Computed values

Task: estimate the rev-vdW-DF2 result for hexagonal SrHgPb(11$\bar{2}$0) surface (space group #186) (t$_{film}$ = 10.0 Å) (remark: doubtful: the gap is so narrow that the bands may be crossed or inverted).
Answer: calculated smallest valence-to-conduction band gap at the same k-point 0.128 eV

Q: What does HSE12 give for monoclinic In$_{2}$AlAs$_{2}$Sb(010) surface (space group #8) (t$_{film}$ = 4.3 Å)?
A: The calculated smallest valence-to-conduction band gap at the same k-point is 2.437 eV.

Task: estimate the DFT-PBEsol result for monoclinic InGa$_{2}$BAs$_{4}$(010) surface (space group #8) (t$_{film}$ = 9.8 Å).
Answer: calculated smallest valence-to-conduction band gap at the same k-point 0.825 eV

Q: What does DFT-r2SCAN give for an atomically thin sheet of hexagonal AlB$_{2}$N$_{3}$ (space group #193) (1-layer-thick film)?
A: The calculated smallest valence-to-conduction band gap at the same k-point is 4.373 eV.

Task: estimate the HISS+SOC result for the (100) surface of Si2GeSn (space group P2/m) (6.7 Å film, hydrogen-capped).
Answer: calculated smallest valence-to-conduction band gap at the same k-point 1.183 eV

Task: estimate the DFT-PBEsol result for tetragonal TiSiC$_{2}$(100) surface (space group #115) (t$_{film}$ = 14.3 Å).
Answer: calculated smallest valence-to-conduction band gap at the same k-point 0.636 eV

Task: estimate the HSE06+D3 result for an atomically thin sheet of rhombohedral SnSe$_{2}$ (stannic selenide) (space group #166) (2L).
Answer: calculated smallest valence-to-conduction band gap at the same k-point 1.696 eV
When bulk SnSe2 (P-3m1) is measured, the smallest direct gap is 1.62 eV (optical measurement).

Task: estimate the MS-B86bl result for a sheet of ZrTeS4 (space group C2/m) (1 layer).
Answer: calculated smallest valence-to-conduction band gap at the same k-point 1.411 eV

Task: estimate the sX-LDA result for a thin film exposing the (110) face of Ga$_{2}$NP (approximately 9 Å thick, indexed in the ordered unit cell, with As on the outermost P sites).
Answer: calculated smallest valence-to-conduction band gap at the same k-point 2.036 eV

Task: estimate the PBEsol+D3(BJ) result for an atomically thin sheet of monoclinic ordered GaSe$_{0.5}$S$_{0.5}$ (space group #8) (1-layer-thick film).
Answer: calculated smallest valence-to-conduction band gap at the same k-point 2.274 eV

Q: What does DFT-r2SCAN give for orthorhombic SrYAgSSe$_{2}$ (space group #63)?
A: The calculated smallest valence-to-conduction band gap at the same k-point is 2.182 eV.

Q: What does DFT-HSE06 give for tetragonal BaMgBiH(100) surface (space group #129) (t$_{film}$ = 9.4 Å)?
A: The calculated smallest valence-to-conduction band gap at the same k-point is 1.621 eV.

Task: estimate the DFT-r2SCAN result for orthorhombic CsHg$_{2}$GaSe$_{4}$(010) surface (space group #23) (t$_{film}$ = 12.4 Å).
Answer: calculated smallest valence-to-conduction band gap at the same k-point 1.999 eV

Task: estimate the DFT-HSE06 result for the (010) surface of Rb4Hg2O (space group C2/m) (8.5 Å film) (remark: doubtful: the cells may differ in a second way, such as a distortion that only some of them made, so their differences needn't come from the stated change).
Answer: calculated smallest valence-to-conduction band gap at the same k-point 0.247 eV

Task: estimate the HISS result for the (110) surface of Li2ZnGeO4 (space group Pmn21) (8.2 Å film).
Answer: calculated smallest valence-to-conduction band gap at the same k-point 5.748 eV

Task: estimate the DFT-HSE06 result for the (010) face of monoclinic CaAl$_{2}$O$_{4}$ (calcium monoaluminate) (space group #11) (t$_{film}$ = 3.8 Å).
Answer: calculated smallest valence-to-conduction band gap at the same k-point 5.237 eV

Q: What does optB88-vdW give for the (111) face of diamond (carbon) (d$_{slab}$ = 4.1 Å, hydrogen termination)?
A: The calculated smallest valence-to-conduction band gap at the same k-point is 2.935 eV.
As measured, bulk C (diamond, Fd-3m) has a smallest direct gap of 7.02 eV (single crystal, 295 K, reflectance).

Q: What does r2SCAN+SOC give for cubic ThIrBi(110) surface (space group #216) (t$_{film}$ = 12.0 Å) (remark: doubtful: the gap is so narrow that the bands may be crossed or inverted)?
A: The calculated smallest valence-to-conduction band gap at the same k-point is 0.064 eV.

Task: estimate the DFT-HSE06 result for InGa3PAs3 (space group R3m).
Answer: calculated smallest valence-to-conduction band gap at the same k-point 0.808 eV

Task: estimate the HLE16 result for monoclinic Y$_{4}$N$_{2}$Te$_{3}$(010) surface (space group #12) (t$_{film}$ = 4.0 Å).
Answer: calculated smallest valence-to-conduction band gap at the same k-point 2.866 eV

Q: What does HISS+SOC give for the (001) surface of CsLiCu2Br4 (space group I222) (13.5 Å film)?
A: The calculated smallest valence-to-conduction band gap at the same k-point is 4.497 eV.

Q: What does LDA (VWN) give for an atomically thin sheet of rhombohedral Ge$_{2}$AlTaO$_{6}$ (space group #146) (1-layer-thick film)?
A: The calculated smallest valence-to-conduction band gap at the same k-point is 3.200 eV.

Task: estimate the TASK result for tetragonal Cs$_{2}$MgSnTe$_{4}$(100) surface (space group #121) (t$_{film}$ = 13.6 Å).
Answer: calculated smallest valence-to-conduction band gap at the same k-point 2.178 eV

Task: estimate the DFT-HSE06 result for tetragonal Sr$_{4}$PbS$_{5}$(110) surface (space group #87) (t$_{film}$ = 6.7 Å).
Answer: calculated smallest valence-to-conduction band gap at the same k-point 3.112 eV

Q: What does HISS+SOC give for monoclinic Pb$_{2}$HgS$_{3}$(100) surface (space group #12) (t$_{film}$ = 18.0 Å)?
A: The calculated smallest valence-to-conduction band gap at the same k-point is 1.488 eV.

Task: estimate the DFT-HSE06 result for the (0001) face of hexagonal BeO (beryllium monoxide) (space group #176) (t$_{film}$ = 5.5 Å).
Answer: calculated smallest valence-to-conduction band gap at the same k-point 7.498 eV
As measured, bulk BeO (wurtzite, P63mc) has a band gap of 10.6 eV.

Task: estimate the DFT-HSE06 result for hexagonal K$_{2}$HfH$_{6}$(10$\bar{1}$0) surface (space group #189) (t$_{film}$ = 5.4 Å).
Answer: calculated smallest valence-to-conduction band gap at the same k-point 3.739 eV

Q: What does HSE12s give for VFe4AlSi2 (space group R-3m)?
A: The calculated smallest valence-to-conduction band gap at the same k-point is 1.977 eV.

Q: What does DFT-HSE06 give for monoclinic SrOsO$_{3}$(001) surface (space group #12) (t$_{film}$ = 4.1 Å)?
A: The calculated smallest valence-to-conduction band gap at the same k-point is 0.898 eV.

Task: estimate the DFT-HSE06 result for the (10-10) surface of InAl2P2As (space group P63mc) (6.9 Å film).
Answer: calculated smallest valence-to-conduction band gap at the same k-point 1.841 eV

Q: What does DFT-HSE06 give for the (010) surface of Sc2InN3 (space group C2/c) (9.6 Å film)?
A: The calculated smallest valence-to-conduction band gap at the same k-point is 1.451 eV.

Q: What does HISS+SOC give for the (100) face of orthorhombic Na$_{2}$UO$_{4}$ (sodium monouranate) (space group #55) (t$_{film}$ = 14.2 Å)?
A: The calculated smallest valence-to-conduction band gap at the same k-point is 4.261 eV.